Crystal, Symmetry, Case, Functional, Remark, Result, measured
SnCdS2, P4mm, -, optB88-vdW, doubtful, density of states within about 0.2 eV of the Fermi level 0.111 states/eV per atom, -
Sn3Si5, R3m, "+2.4% biaxial strain in the (0001) plane, other dimensions held", DFT-LDA, -, mean distance to the nearest neighbour 2.461 Å; shortest distance from Si to its first shell of neighbours 2.345 Å; longest distance from Si to its first shell of neighbours 2.606 Å, -
CrZr2B2, P4/mbm, +1% biaxial strain in the (001) plane, DFT (PBE), not the ground state, volume 13.3 Å³/atom, -
CdHgSTe, R3m, -, Stillinger-Weber (force field), -, lowest optical phonon at the zone centre (negative if imaginary) 60.08 cm⁻¹, -
IrVZrSi2, I-4m2, -, SevenNet-0 (machine-learned potential), -, volume 15.5 Å³/atom, -
Ga2BiLaO6, P4/mmm, -, DFT (PBE), -, lattice constant a 3.912 Å; lattice constant c 7.811 Å; density 8.104 g/cm³; mean distance to the nearest neighbour 2.114 Å; shortest distance from Ga to its first shell of neighbours 1.944 Å; longest distance from Ga to its first shell of neighbours 1.962 Å, -
TiNbSe3Te, P3m1, -1.5% biaxial strain in the (0001) plane, r2SCAN meta-GGA, "doubtful: the average over energy may be far from the value at the Fermi level itself, and can even change the other way", density of states within about 0.2 eV of the Fermi level 0.745 states/eV per atom, -
LiI, Fm-3m, -, DFT (PBEsol), -, volume 25.7 Å³/atom, volume 27.00 Å³/atom (diffraction)
Rb2Pd3Se4, Fddd, -0.5% uniaxial strain along [010], DFT (PBEsol), -, "energy relative to the unstrained cell 0.094 meV/atom; uniaxial stress, positive in tension -0.142 GPa", -
CdSO4, Cmcm, on the lattice of CaSO4, HSE06@PBE, -, calculated smallest direct gap 5.281 eV, -
SnSi3, P-4m2, on the lattice of GeSi3, DFT (PBE), without LO-TO splitting, highest zone-center phonon frequency 518 cm-1, -
Co2RuMo3Si3, P3m1, -, PET-OMat-S (machine-learned potential), -, formation energy -0.07 eV/atom, -
cubic ReO3, Pm-3m, +1% uniaxial strain along [001], MACE-MPA-0 (machine-learned potential), -, lowest optical phonon at the zone centre (negative if imaginary) 195.8 cm⁻¹, -
GaAlAsSb, Pmm2, -, DFT (PBEsol), -, volume 25.8 Å³/atom, -
Ge2BiSb3Te8, Cm, -, DFT (PBEsol), -, volume 29.3 Å³/atom, -
vacancy-ordered double perovskite PdCs2I6, -, -, HSEsol, -, calculated band gap 0.45 eV, -
TiZr2HfN4, Cm, -, SevenNet-l3i5 (machine-learned potential), -, bulk modulus 257 GPa, -
InCuAgPd, P3m1, -, DFT (PBE), -, lattice constant a 3.026 Å; lattice constant c 8.627 Å; density 9.530 g/cm³; mean distance to the nearest neighbour 2.735 Å, -
GaAl2In3N3As3, Cm, -, PET-MAD-S 1.6 (machine-learned potential), -, shear modulus (Hill average) 43.26 GPa; Young's modulus (Hill average) 112.0 GPa; Poisson's ratio (Hill average) 0.294; Vickers hardness (empirical estimate) 6.533 GPa; longitudinal speed of sound in a polycrystal 5.244 km/s; transverse speed of sound in a polycrystal 2.832 km/s, -
Heusler TiCo2Sn, Fm-3m, -, vdW-DF-C09, doubtful: the smearing may have much effect on the result, net magnetic moment 0.42 μB/atom, saturation moment per atom 0.48 μB
Si5C4Ge, Cm, -, DFT (PBE), -, volume 12.5 Å³/atom, -
Al4RhPt3, R3, -, PET-OMat-S (machine-learned potential), -, shear modulus (Hill average) 74.42 GPa; Young's modulus (Hill average) 196.6 GPa; elastic constant C11 284.9 GPa; elastic constant C12 132.6 GPa; elastic constant C13 134.9 GPa; elastic constant C33 272.3 GPa, -
orthorhombic tridymite (SiO2), C2221, +0.75% uniaxial strain along [100], DFT (PBE), -, lattice constant a 5.071 Å; lattice constant b 8.906 Å; lattice constant c 8.395 Å; density 2.105 g/cm³; mean distance to the nearest neighbour 1.621 Å; shortest distance from Si to its first shell of neighbours 1.616 Å, "SiO2 (C2221): a = 5.034, b = 8.755, c = 8.212 Å (diffraction, on the paper's own axes); unstrained SiO2 (α-tridymite, C2221): density 2.26 g/cm³"
Pb2STe, Pm, -, PET-MAD-S 1.6 (machine-learned potential), -, volume 33.1 Å³/atom, -